formula	space group	system	functional	remark	result	experiment
C16H4F6P2Se2	P-1	at 1.5 GPa	rVV10	-	hole mass (harmonic mean over directions) 1.927 m_e	-
AgEuTeF	P4/nmm	-	SevenNet-l3i5 (machine-learned potential)	-	energy of formation -1.9 eV/atom	-
ordered CuI0.75Cl0.25	P-43m	-1% biaxial strain in the (001) plane	DFT-r2SCAN	-	hole mass (harmonic mean over directions) 0.581 m_e; energy relative to the unstrained cell 1.066 meV/atom; mean in-plane stress, positive in tension -0.439 GPa	-
Hf4Co3Au intermetallic	Pm	-	SevenNet-l3i5 (machine-learned potential)	-	shear modulus (Hill average) 19.45 GPa; Young's modulus (Hill average) 55.54 GPa; Poisson's ratio (Hill average) 0.428; longitudinal speed of sound in a polycrystal 3.416 km/s; transverse speed of sound in a polycrystal 1.214 km/s; elastic Debye temperature 159.4 K	-
bismuth(III) bromide (BiBr3)	P21/c	-	rev-vdW-DF2	-	shortest distance from Bi to its first shell of neighbours 2.889 Å; longest distance from Bi to its first shell of neighbours 2.897 Å	-
Mg2CuAlTe4 (magnesium copper aluminum telluride)	I-42m	-	DFT-PBEsol	-	static permittivity 10	-
C7H4NiO2S7	C2/c	at 4 GPa	HSE06+D3(BJ)	-	calculated band gap 0.7 eV	-
C8H18N4O6	P21/c	at 1 GPa	rVV10	-	volume 8 Å³/atom	C8H18N4O6 (P21/c) at ambient pressure: volume = 8.67 Å³/atom (100 K, diffraction)
C5H4P2O3Se2	P-1	at 2 GPa	DD-RSH-CAM	-	calculated smallest direct gap 3.209 eV	-
AlCdPS	R3m	-	DFT-PBEsol	-	hole mass (harmonic mean over directions) 0.334 m_e; shear modulus (Hill average) 30.63 GPa; Young's modulus (Hill average) 80.76 GPa; elastic constant C11 118.2 GPa; elastic constant C12 50.39 GPa	-
LaNiAl intermetallic	C2/m	+3.38% shear strain between [010] and [100]	PBEsol+DMFT	-	largest lasting moment of a d shell in the paramagnet 0.027 μB; largest instantaneous moment of a d shell 0.990 μB; mass enhancement of the quasiparticles 1.091	-
Ti6MoAl5 intermetallic	Cmmm	-	vdW-DF-cx	doubtful: it includes the strain energy of another functional's geometry	energy of formation -0.3 eV/atom	-
MnOs6Al5	Cmmm	-	AM05	doubtful: it includes the strain energy of another functional's geometry	energy of formation -0.3 eV/atom	-
Cd4ZnSe5	I-4	-1.2% biaxial strain in the (001) plane	GLLB-SC	-	calculated smallest direct gap 1.466 eV	-
InSbS3	Cmc21	-	SevenNet-l3i5+D3(BJ) (machine-learned potential)	-	lowest optical phonon at the zone centre (negative if imaginary) 19.41 cm⁻¹	-
ordered Ga0.4Sc0.6N	C2/m	+1% biaxial strain in the (010) plane	DFT-PBEsol	-	calculated band gap 1.1 eV	-
pentaboron nonahydride (B5H9)	I4mm	-	rev-vdW-DF2	doubtful	volume 9 Å³/atom	volume = 9.85 Å³/atom (diffraction)
RhPd4Zn5 intermetallic	P4/mmm	-	DFT-r2SCAN	-	volume 14 Å³/atom	-
LaCoPb intermetallic	P4/nmm	-	PBEsol+SOC	-	net moment 0.3 μB/atom	-
Sc3SnN2	P63/mmc	at 6 GPa	PET-MAD-S 1.6 (machine-learned potential)	-	volume 14 Å³/atom	-
TaNTe	P4/nmm	-	r2SCAN+D3(BJ)	-	volume 19 Å³/atom	-
K2AuCuSe2 (potassium gold copper selenide)	C2/m	on the lattice of Rb2AuCuSe2	DFT-HSE06	-	calculated smallest direct gap 2.387 eV	-
NbRb2O3F	I4mm	-	DFT-HSE06	doubtful	mean electron mass 0.45 m_e	-
magnesium diarsenate (Mg2As2O7)	P-1	-	DFT-HSE06	-	onset of strong absorption (10 per μm) 6.413 eV; reflectance at 589 nm 6.738 %; refractive index at 589 nm 1.701; extinction coefficient at 589 nm 0.000; refractive index at 193 nm 2.025; extinction coefficient at 193 nm 0.154	-